triclinic C8H22Al2F2N2O8P2 (space group No. 2); r2SCAN+rVV10; elastic modulus c44 4.9 GPa; elastic modulus c55 3.6 GPa; elastic modulus c66 16.2 GPa; elastic modulus c14 3.1 GPa; elastic modulus c15 1.7 GPa; elastic modulus c16 -0.2 GPa
trigonal Ba3Fe2LaO9 (space group No. 164); r2SCAN+U; ωp 2.22 eV; root-mean-square Fermi velocity 4.14 ×10⁵ m/s; bulk resistivity × electron mean free path 42.0 ×10⁻¹⁶ Ω m²; min. plasma freq. 2.21 eV; maximum plasma frequency 2.25 eV; resistivity × MFP along the best axis 40.1 ×10⁻¹⁶ Ω m²
tetragonal NiPt3Rh4 (space group No. 139); r²SCAN; average Bader charge of Ni 0.39 e; average Bader charge of Rh 0.10 e; average Bader charge of Pt -0.27 e
rhombohedral AsKLiRb (space group No. 160); r2SCAN+rVV10 shifted to the HSE06 gap; refractive index n (λ → ∞) 2.57; high-frequency dielectric constant 6.58; refractive index at a wavelength of 589 nm 3.12; static electronic birefringence 0.087; birefringence at 589 nm 0.875; direct absorption edge (α = 1 μm⁻¹) 0.83 eV
monoclinic Cu7Zr2 (space group No. 12); r²SCAN; average Bader charge of Zr 1.56 e; average Bader charge of Cu -0.45 e
CuScSnSe3 (space group Cmcm); r²SCAN; average Bader charge of Cu 0.31 e; average Bader charge of Sc 1.77 e; average Bader charge of Sn 1.04 e; average Bader charge of Se -1.04 e
tetragonal CoPdSc2 (space group No. 123); r²SCAN (remark: metallic, and in good metals electrons carry most of the heat); B/G ratio 2.04; vl 5.41 km/s; S-wave velocity VS 2.95 km/s; Debye-averaged speed of sound 3.29 km/s; Debye temperature θD 383 K; minimum lattice thermal conductivity κ_min 0.96 W/m-K
cubic AlMnV6 (space group No. 200); r²SCAN; real dielectric function ε1(633 nm) -8.9; dielectric loss factor ε″ at 633 nm wavelength 29
monoclinic CoI4Rb2 (space group No. 11); HSE; maximum magnitude of the atomic-sphere moment μ(Co) 2.60 μB
Ni2CuZn5 (space group I4/mmm); r²SCAN; average volume per atom 12.3 Å³ per atom
cubic CrO3Sc (space group No. 198); r2SCAN+U; maximum spin moment within an atomic sphere 2.43 μB; average spin splitting within 1 eV below the valence band maximum 0.009 eV; mean spin-splitting energy over the first 1 eV of the unoccupied bands 0.026 eV [experiment: CrO3Sc (Pnma): ordered moment = 2.7 μB (for Cr, 1.5 K, neutron powder diffraction)]
tetragonal Ag2GaInS4 (space group No. 82); r²SCAN; B/G ratio 3.66; vl 4.26 km/s; S-wave velocity VS 1.91 km/s; Debye-averaged speed of sound 2.15 km/s; Debye temperature θD 225 K; minimum lattice thermal conductivity κ_min 0.55 W/m-K
tetragonal ordered Zr0.75Ti0.25Rh (space group No. 123); r²SCAN; hyperbolic window width 0.00 eV; mean imaginary dielectric constant ε₂ due to interband transitions at wavelengths of 800 to 2500 nm 40
orthorhombic F3OOs (space group No. 63); r2SCAN+rVV10; Os 5d electron count per atom (filled states) 5.2; barycentre of the filled part of the Os 5d band referenced to the valence band edge Ev -4.76 eV; O 2p electron count per atom (filled states) 4.6; barycentre of the filled part of the O 2p band referenced to the valence band edge Ev -5.76 eV; F 2p electron count per atom (filled states) 5.5; barycentre of the filled part of the F 2p band referenced to the valence band edge Ev -4.70 eV
Sr2Mg4Sn3Bi (space group P-4m2); r²SCAN; formation energy -0.49 eV atom⁻¹
tetragonal Co2PtZr2 (space group No. 127); r²SCAN; formation energy -0.53 eV atom⁻¹
cubic InNiRhY (space group No. 216); r²SCAN; local magnetic moment on Ni 0.41 μB; local magnetic moment on Rh 0.22 μB
orthorhombic Ca2Si3Zn (space group No. 44); r²SCAN; imaginary dielectric function ε2 (interband only) at 0.5 eV 14; imaginary dielectric function ε2 (interband only) at 0.75 eV 9.4; imaginary dielectric function ε2 (interband only) at 1 eV 15; imaginary dielectric function ε2 (interband only) at 1.25 eV 15; imaginary dielectric function ε2 (interband only) at 1.5 eV 14; imaginary dielectric function ε2 (interband only) at 2 eV 11
tetragonal AgI3O8 (space group No. 82); r²SCAN; I–O nearest-neighbor distance 1.79 Å; Ag–O nearest-neighbor distance 2.41 Å
tetragonal GaNb5P2 (space group No. 140); r²SCAN; formation energy -0.81 eV atom⁻¹
orthorhombic Ru3VY2 (space group No. 65); r²SCAN; real dielectric function ε1(633 nm) -3.5; dielectric loss factor ε″ at 633 nm wavelength 32
SrYAuSe2S (space group Cmcm); r²SCAN; effective mass of electrons 0.37 m0
hexagonal AmZn5 (space group No. 191); r²SCAN; absorption cross section per unit volume of a small sphere in water from 400 to 700 nm 12 μm²/μm³; absorption cross section per unit volume of a small sphere in water from 700 to 1350 nm 5.2 μm²/μm³
monoclinic Ca3FeMg3NaO24Si8 (space group No. 3); r2SCAN+U; average Bader charge of Na 0.89 e; average Bader charge of Ca 1.63 e; average Bader charge of Mg 1.77 e; average Bader charge of Fe 2.01 e; average Bader charge of Si 3.32 e; average Bader charge of O -1.65 e